| Compound | Symmetry | Case | measured | Functional | Result |
|---|---|---|---|---|---|
| Cs2TlInCl6 | P4/mmm | - | - | LAK | density of states N(E) averaged over approximately EF ± 0.2 eV 0.133 states/eV per atom |
| C8H8BrNO2 | P21 | at 1 GPa | - | rVV10 | lowest optical-branch frequency at the BZ center (negative for an imaginary mode) 31.95 cm^-1 |
| TiRu6Si5 | Cmmm, orthorhombic | uniaxially strained by -0.5% along [010] | - | r²SCAN | lattice parameter a 4.156 Å; unit cell dimension b 12.40 Å; c lattice constant 5.871 Å; ρ 8.720 g/cm3; ⟨dNN⟩ 2.512 Å; minimum first-shell distance around Ru 2.493 Å |
| Tl2PdF3Cl | Amm2, orthorhombic | - | - | r²SCAN | B0 24 GPa |
| ZrTaRu2 | P4/mmm | +1.2% uniaxial strain along [100] | - | r²SCAN+D3(BJ)-ATM | density of states N(E) averaged over approximately EF ± 0.2 eV 0.802 states/eV per atom; ⟨vF⟩ 3.477 10⁵ m/s; strain energy 2.127 meV per atom; uniaxial normal stress (compression negative) 2.925 GPa |
| Yb4SiSe3 | Fmmm, orthorhombic | - | - | HSE12s | density of states N(E) averaged over approximately EF ± 0.4 eV 0.570 states/eV per atom |
| Ni | Fm-3m, cubic | (110) biaxial strain, ε = +1% | unstrained Ni (Fm-3m): ordered moment = 0.6 μB (for Ni, reduced to saturation at 0 K) | OFR2 | density of states N(E) averaged over approximately EF ± 0.2 eV 1.494 states/eV per atom; ⟨vF⟩ 3.009 10⁵ m/s; electron spin polarization in an energy window around EF -78.26 %; largest atomic spin magnetic moment 0.683 μB; strain energy 2.584 meV per atom; mean biaxial stress (tension positive) 4.234 GPa |
| CoPt3 | Pm-3m, cubic | - | volume = 14.06 Å³/atom (diffraction) | vdW-DF-cx | V/N 14.2 Å^3/atom |